tetragonal HfPd$_2$Ag (P4/mmm, No. 123), neutral hydrogen in an interstitial position, supercell size: 32 atoms
functional: PBEsol
density of states within about 0.4 eV of the Fermi energy: 0.352 states/eV per atom

InSnBr3 (R3c), (11-20) surface, 15.9 Å film
functional: PBEsol
calculated lowest direct band-gap energy E$_{dir}$: 1.914 eV

ScPtGaAl (Cmc21), Cd substituting for Al, 1 in 8
functional: HSE06
remark: doubtful: it includes the strain energy of another functional's geometry
substitution energy E$_{sub}$: 1.36 eV

trigonal Ni$_2$AuInSb(11-20) surface (P3m1, No. 156), 4.2 Å thin film
functional: r2SCAN
remark: doubtful
density of states within about 0.2 eV of the Fermi energy: 0.791 states/eV per atom

Pd5Au4Ag2 (P-1)
functional: r2SCAN
density of states within about 0.4 eV of the Fermi energy: 0.569 states/eV per atom

rhombohedral MgPbF$_6$ (R-3, No. 148), lead-site indium, 1/4 substitution
functional: DD-RSH-CAM
cell spin magnetic moment: 1 Bohr magnetons

Ti2Mo2S7Te (P3m1), neutral Mo-on-Ti antisite (6-fold site), 36-atom cell
functional: HSE06+D3(BJ)
remark: doubtful
cell spin magnetic moment: 2.99 Bohr magnetons

Cu3SnSb (P21/m)
functional: HSE06
average volume per atom: 17.3 Å^3/atom

orthorhombic Ta$_3$B$_4$ (Immm, No. 71), tantalum-site lead (7-fold site), 1/15 substitution
functional: HSE06
remark: doubtful: it includes the strain energy of another functional's geometry
substitution energy E$_{sub}$: 7.60 eV

tetragonal ordered Mg$_{0.5}$Zn$_{0.5}$O(100) surface (P4/nmm, No. 129), 9.0 Å thin film
functional: PBEsol
valence band maximum below the vacuum level: 4.71 eV

tetragonal KLi$_2$F$_3$(100) surface (I4/mmm, No. 139), 5.6 Å thin film
functional: HSE06
valence band maximum below the vacuum level: 8.50 eV

trigonal ScPbIO$_6$(11-20) surface (P312, No. 149), 10.7 Å thin film
functional: HSE06
electron affinity χ: 4.45 eV

trigonal ordered Zr$_{0.5}$Ti$_{1.5}$CS (P3m1, No. 156), neutral zirconium vacancy defect, supercell size: 32 atoms
functional: PBEsol
density of states within about 0.4 eV of the Fermi energy: 0.319 states/eV per atom

tetragonal Ag$_8$As(100) surface (I4/mmm, No. 139), 4.3 Å thin film
functional: PBEsol
surface energy per unit area: 1.17 J m-2

orthorhombic Nb$_3$V$_3$C$_4$ (Amm2, No. 38)
functional: PBEsol
density of states within about 0.4 eV of the Fermi energy: 0.522 states/eV per atom
Hill shear modulus: 141.9 GPa
Hill Young's modulus E$_H$: 363.7 GPa
max. Γ phonon freq. (computed cell): 621.0 cm⁻¹
excess enthalpy over a mechanical mixture of P4/mbm Nb$_3$C$_2$ and P4/mbm V$_3$C$_2$: 149.8 meV atom⁻¹
ν$_{VRH}$: 0.281

trigonal VCo$_2$NiSi$_5$ (P3m1, No. 156)
functional: r2SCAN
lattice parameter a: 3.764 Å
c: 9.413 Å

orthorhombic CoTeMoO$_6$ (P2$_1$2$_1$2, No. 18), 2D sheet, N = 2 layers
functional: PBEsol+DMFT
remark: not the ground state
maximum long-time d-shell magnetic moment in the paramagnetic phase: 2.876 Bohr magnetons
maximum equal-time d-shell moment: 2.900 Bohr magnetons

cubic SnO$_2$(001) surface (Fd-3m, No. 227), 4.5 Å thin film
functional: LAK
electron affinity χ: 4.80 eV
expt.: SnO2 (P42/mnm): electron affinity = 4.8 eV

cubic NiHg$_4$ (Im-3m, No. 229), neutral mercury-on-nickel antisite, supercell size: 25 atoms
functional: r2SCAN
average outward relaxation of the first-neighbor shell around the defect: 0.135 Å
largest atomic shift in the host crystal: 0.138 Å

tetragonal CrSnO$_4$ (I-4m2, No. 119), neutral interstitial chromium, pure-element reservoirs, 30-atom supercell
functional: optB88-vdW
remark: doubtful: it includes the strain energy of another functional's geometry
defect formation energy: -1.74 eV

monoclinic ordered Sc$_2$Te$_{0.5}$Se$_{2.5}$ (C2, No. 5)
functional: r2SCAN
formation energy per atom: -1.83 eV/atom

Pt3Ag4 (R3), neutral N interstitial, 28-atom cell
functional: r2SCAN
largest atomic shift in the host crystal: 0.163 Å

LiSbS2 (R-3), neutral S vacancy (5-fold site), 48-atom cell
functional: HISS
calculated maximum bandgap in the neighbourhood of the Fermi energy: 1.422 eV
calculated HOMO-LUMO gap: 1.422 eV

trigonal CaAg$_2$S$_2$(11-20) surface (P-3m1, No. 164), 6.2 Å thin film
functional: LDA+SOC
electron affinity χ: 3.85 eV

monoclinic Sc$_5$SiS$_5$ (C2/m, No. 12)
functional: BEEF-vdW
remark: doubtful: it includes the strain energy of another functional's geometry
formation energy per atom: -1.76 eV/atom

monoclinic Co$_3$PtNi$_2$ (C2/m, No. 12)
functional: HSE12s
remark: doubtful: the run may have ended in a false, metastable or unconverged electronic or spin state
total magnetic moment per atom: 1.46 μB per atom

cubic Mn$_2$CoAl (F-43m, No. 216), aluminum-site antimony, 1/8 substitution
functional: AM05
remark: doubtful: it includes the strain energy of another functional's geometry
substitution energy E$_{sub}$: 1.18 eV

rhombohedral CdCl$_2$ (R-3m, No. 166)
functional: HSE06@PBE
calculated bandgap energy: 4.77 eV
expt.: band gap = 6.4 eV (single crystal, near-normal-incidence reflectance)

orthorhombic Cd$_2$HgS$_3$(010) surface (Cmc2$_1$, No. 36), 10.8 Å thin film
functional: r2SCAN
calculated lowest direct band-gap energy E$_{dir}$: 1.487 eV

rhombohedral CoPt$_2$Cu$_2$(11-20) surface (R3m, No. 160), 8.0 Å thin film
functional: PBEsol
surface energy per unit area: 2.21 J m-2

CuZn2Al (Pmmn), (100) surface, 8.6 Å film
functional: HSE06
remark: doubtful
density of states within about 0.2 eV of the Fermi energy: 0.211 states/eV per atom

rhombohedral ordered LiMg$_{0.5}$Zn$_{0.5}$N(11-20) surface (R3m, No. 160), 6.9 Å thin film
functional: HSE06
calculated lowest direct band-gap energy E$_{dir}$: 1.736 eV